Calculated properties

r2SCAN+U, with HSE06's ε∞ predicts that Y₂Cr₂O₇ [No. 88] has a static dielectric constant κ of 43.3.
r2SCAN meta-GGA gives the ZrTa₂C₃ (101̄2) surface [No. 164] a workfunction of 3.36 eV.
r2SCAN+rVV10 predicts that ZnBe₂Te₃ [No. 44] has an average volume per atom of 24.2 A^3/atom.
r2SCAN+rVV10 predicts that LuAl₃C₃ [No. 61] has a shear modulus G of 153 GPa and an elastic modulus (E) of 356 GPa.
r2SCAN meta-GGA gives Li3Cd2In3 [R3m] a shear modulus G of 10 GPa and an elastic modulus (E) of 27 GPa.
the Boltzmann equation for a metal (r2SCAN, scaled by Ziman's formula, with PBEsol's spin-orbit correction) predicts that ordered TiSn₀.₅Si₁.₅ [No. 59] has a phonon-limited resistivity at 77 K from the Ziman formula (r2SCAN, including any spin-orbit correction) of 3.35 uOhm cm.
HSE06 hybrid DFT gives Ag3Hg2In3Te8 [P-4] a calculated bandgap of 0.65 eV.
r2SCAN, harmonic predicts that Ag₂MgSiTe₄ [No. 121] has a lowest zone-centre optical mode frequency calculated with r2SCAN (negative if imaginary) of 34 cm-1, an ω_max(Γ) (r2SCAN, no LO-TO splitting) of 350 cm-1, a r2SCAN minimum phonon frequency ω_min over cell-doubling modes (< 0 if imaginary) of 23 cm-1, a largest imaginary phonon frequency (r2SCAN, given as negative, 0 if none) of 0 cm-1, a maximum phonon frequency (r2SCAN) of 362 cm-1 and a centre of gravity of the r²SCAN vibrational density of states of 136 cm-1.
r2SCAN meta-GGA gives AgMg₂InSe₄ [No. 31] a ΔEf of -1.00 eV atom⁻¹.
r2SCAN meta-GGA gives AgScSe₂ [No. 164] a shear modulus G of 22 GPa and an elastic modulus (E) of 59 GPa.
r2SCAN meta-GGA gives LiLa₂Sn₆ [No. 35] (ISPIN = 1) a ΔEf of -0.55 eV atom⁻¹.
isotropic Eliashberg theory in r2SCAN gives Mo₂Si [No. 140] an isotropic Migdal–Eliashberg critical temperature of 5.1 K.
HSE06 hybrid DFT predicts that ordered In₀.₂₅Ga₀.₇₅N [No. 31] has a net magnetic moment μ of 0.00 μB per atom.
r2SCAN+rVV10 gives the (211) surface of In5Bi3 [I4/mcm] a workfunction of 4.15 eV.
HSE06 hybrid DFT gives Y3AlO6 [Cmc21] an ε∞ of 3.52, a lowest optical phonon frequency at Γ of 101 cm-1 and a wavenumber of the highest vibrational mode at the Brillouin zone center with TO–LO splitting of 804 cm-1.
r2SCAN meta-GGA predicts that Sc3Ni4Ge2Si2 [Immm] has a ΔEf of -0.85 eV atom⁻¹.
r2SCAN meta-GGA predicts that the (010) surface of Cr2SiB2 [Cmmm] (no spin) has a workfunction of 4.76 eV.
r2SCAN+rVV10 predicts that Hg2Tl7 [P-3m1] has a ΔEf of -0.01 eV atom⁻¹.
r2SCAN meta-GGA gives KZn₄Sb₃O₁₂ [No. 146] a r2SCAN-BTE phonon thermal conductivity at 300 K, maximised over all directions of 5.77 W/mK.
r2SCAN+DMFT at 600 K with a fixed double counting, paramagnetic, with an assumed rate for phonons gives Th6Mn23-type Lu₆Fe₂₃ a DMFT resistivity at 600 K of 126 uOhm cm and a paramagnetic-state thermoelectric power at 600 K from dynamical mean-field theory of -13 μV/K.
HSE06 hybrid DFT predicts that chalcopyrite CdGeAs₂ has a calculated direct band gap of 0.52 eV. As measured, CdGeAs2 (I-42d) has a band gap of 0.53 eV.
r2SCAN meta-GGA gives the (10-10) surface of Hf4GaC3 [P63/mmc] a surface formation energy of 2.12 J/m^2.
r2SCAN meta-GGA gives Y₂MgS₃ [No. 164] a density ρ of 4.10 g/cm3, an energy relative to competing phases of 42 meV per atom, an atomization energy per atom of 5.16 eV atom⁻¹ and an electronic density of states at the Fermi level N(EF) of 0.29 per eV per atom.
r2SCAN with independent particles and r2SCANh's gap gives Rb₂Ti₄O₉ [No. 12] (gap: own, wavelength: 589, thickness: 500) a polarization-dependent absorption edge shift of 0.22 eV, a linear absorption coefficient at a wavelength of 589 nm of 0.00 per μm, a theoretical maximum solar cell efficiency for a film 500 nm thick of 0.0 %, a high-frequency dielectric constant ε∞ in the independent-particle approximation of 4.11 and an Abbe number of 24.5.
HSE06, without spin-orbit coupling gives Na₂ZnO₂ [No. 14] a calculated band gap energy Eg of the photodiode material of 3.09 eV.
r2SCAN+rVV10 predicts that Ga2SnTe [I-42d] has a κph,a (300 K, r2SCAN BTE) of 9.73 W/mK, a b-axis κl at T = 300 K obtained by solving the BTE with the r²SCAN functional of 9.73 W/mK, a κL along c at 300 K (r2SCAN-BTE) of 8.45 W/mK, a MFP below which phonons contribute 50% of κ_lat at 300 K (r²SCAN, BTE) of 147.3 nm, a mean κ_lat at 300 K with no phonon–isotope scattering (r2SCAN phonon BTE) of 9.47 W/mK and a relative weight of four-phonon processes in the scattering of heat-conducting phonons at 300 K (r2SCAN Boltzmann transport) of 13.4 %.
r2SCAN meta-GGA gives Rh₂InSi [No. 59] a spectral width of the hyperbolic region of 0.00 eV, a chroma in the L*a*b* color space of 6, a L* of 76, a CIELAB red–green component of -1, a b* value of 6 and a lowest principal plasma energy of 3.59 eV.
HSE06 hybrid DFT predicts that Zn₄B₆O₁₂Se [No. 217] has a calculated bandgap of 6.19 eV. As measured, it has a band gap of 4.42 eV (optical).
r2SCAN meta-GGA predicts that LiMnTiO₄ [No. 15] has a compression modulus of 125 GPa.
r2SCAN meta-GGA predicts that La₃NiGa [No. 12] has a 300 K resistivity of 8-nm-wide square nanowires from r2SCAN, corrected for spin-orbit interaction where applicable of 229.1 uOhm cm, an electron Drude lifetime τD at T = 300 K from r2SCAN, with spin–orbit correction if any of 3.6 fs, a phonon-limited resistivity at 77 K from the Ziman formula (r2SCAN, including any spin-orbit correction) of 61.65 uOhm cm, a plasma frequency (r2SCAN, with any SOC correction) of 2.23 eV, a (1/ρ)(dρ/dT) of the phonon-limited resistivity at 300 K in r2SCAN with any SOC correction of 0.340 % per K and a ratio of the largest to the smallest principal resistivity of 1.70.
G₀W₀@r2SCAN, with spin-orbit coupling where it matters, averaged at 300 K, over all directions gives orthorhombic ZnSiN2 [Pna21] a direction-averaged hole mass from G0W0 of 1.22 m_0.
r2SCAN meta-GGA predicts that Sc₃Se₂S₂ [No. 12] has a density ρ of 3.98 g/cm3, an energy relative to competing phases of 3 meV per atom, an atomization energy per atom of 5.38 eV atom⁻¹ and an electronic density of states at the Fermi level N(EF) of 0.29 per eV per atom.